Computed values

Task: estimate the r2SCAN meta-GGA result for Fe5Ni6Ge [#71].
Answer: atomic volume 11.3 A^3/atom

Q: What does r2SCAN meta-GGA give for WSi31 [Cm]?
A: The atomic volume is 20.3 A^3/atom.

Q: What does r2SCAN meta-GGA give for CsPd2Sn [#59]?
A: The atomic volume is 29.8 A^3/atom.

Q: What does r2SCAN meta-GGA give for Zr30Nb6C35Br [#8] (without spin polarization)?
A: The atomic volume is 12.9 A^3/atom.

Task: estimate the r2SCAN meta-GGA result for CaPb(BO3)2 [#148] (without spin polarization).
Answer: atomic volume 11.7 A^3/atom

Q: What does r2SCAN meta-GGA give for Sr3Ga2O6 [P1]?
A: The atomic volume is 16.2 A^3/atom.

Task: estimate the r2SCAN meta-GGA result for Hf2Ta2NbC5 [#160].
Answer: atomic volume 11.7 A^3/atom

Q: What does r2SCAN+rVV10 give for Ba5Cd2Sb4O2 [#12]?
A: The atomic volume is 29.5 A^3/atom.
Experimentally, it has a volume of 29.47 Å³/atom (200 K, diffraction).